DFT results

BaO4SnSr (space group Cmcm) was studied in r²SCAN, where its E_form equals -2.61 eV/atom. I2S2Sn3 (space group C2/m) was studied in r²SCAN (remark: doubtful), where its me* equals 0.36 mₑ. CsF6I (space group R-3) (+1% equibiaxial strain in (10-10)) was studied in GGA-PBEsol, where its total energy per atom referenced to zero strain equals 0.242 meV atom⁻¹ and its half-trace of the in-plane stress tensor (compression negative) equals 0.203 GPa. Within GGA-PBEsol, Al6Fe3HfTi2 (space group Imm2) (in the HfTi2Ru3Al6 lattice) is found to have a calculated energy gap of 0.38 eV. Within GGA-PBEsol, B2CLaRh2 (space group I4/mmm) is found to have an average volume per atom of 12.7 A^3/atom. Within GGA-PBEsol, infinite-layer CuO2Sr (ε = +3.6% along [110], all other strain components zero) is found to have an electron-phonon coupling constant λ of 0.176 and an electronic mean free path ℓ at 300 K of 14.75 nm. Within GGA-PBEsol, SZn (space group P4_2/mnm) is found to have a lowest zone-centre optic mode frequency (negative when imaginary) of 29.97 cm-1, a direction-averaged optical dielectric constant of 5.759, an average κL at 300 K of 16.51 W/m-K, a phonon thermal conductivity perpendicular to the c-axis at 300 K of 14.57 W/m-K, a mean phonon thermal conductivity κph at 300 K, excluding phonon-isotope scattering of 17.40 W/m-K and a n_avg (long-wavelength limit, mean over directions) of 2.400. In the lab, SZn (cubic, F-43m) shows a thermal conductivity of 27 W/(m K) (single crystal, undoped). In the lab, SZn (sphalerite, F-43m) shows an electronic permittivity of 5.2 and a refractive index of 2.35 (at 589 nm). In the lab, SZn (wurtzite, P63mc) shows a thermal conductivity of 27 W/(m K) (in the basal plane). ordered Ti0.5Zr0.5Ni (space group Amm2) was studied in GGA-PBEsol, where its average volume per atom equals 14.8 A^3/atom. Within GGA-PBEsol, SrAg2S2 (space group P-3m1) (remark: without LO-TO splitting) is found to have a maximum zone-center phonon frequency (no LO-TO splitting) of 259 cm-1. alpha-O2Pb (ε = +1% along [100], all other strain components zero) was studied in PET-OMAD-S+D3(BJ) (machine-learned potential) (remark: without LO-TO splitting), where its maximum zone-center phonon frequency (no LO-TO splitting) equals 591 cm-1. In experiments on unstrained O2Pb (P42/mnm), the highest zone-centre phonon is 653 cm⁻¹ (Raman). SSeSi (space group C2/m) (-4.5% equibiaxial strain in (001)) was studied in rVV10, where its average volume per atom equals 24.4 A^3/atom. Within r²SCAN+D3(BJ), PN2F5 (space group P1) (remark: doubtful) is found to have an average volume per atom of 15.9 A^3/atom.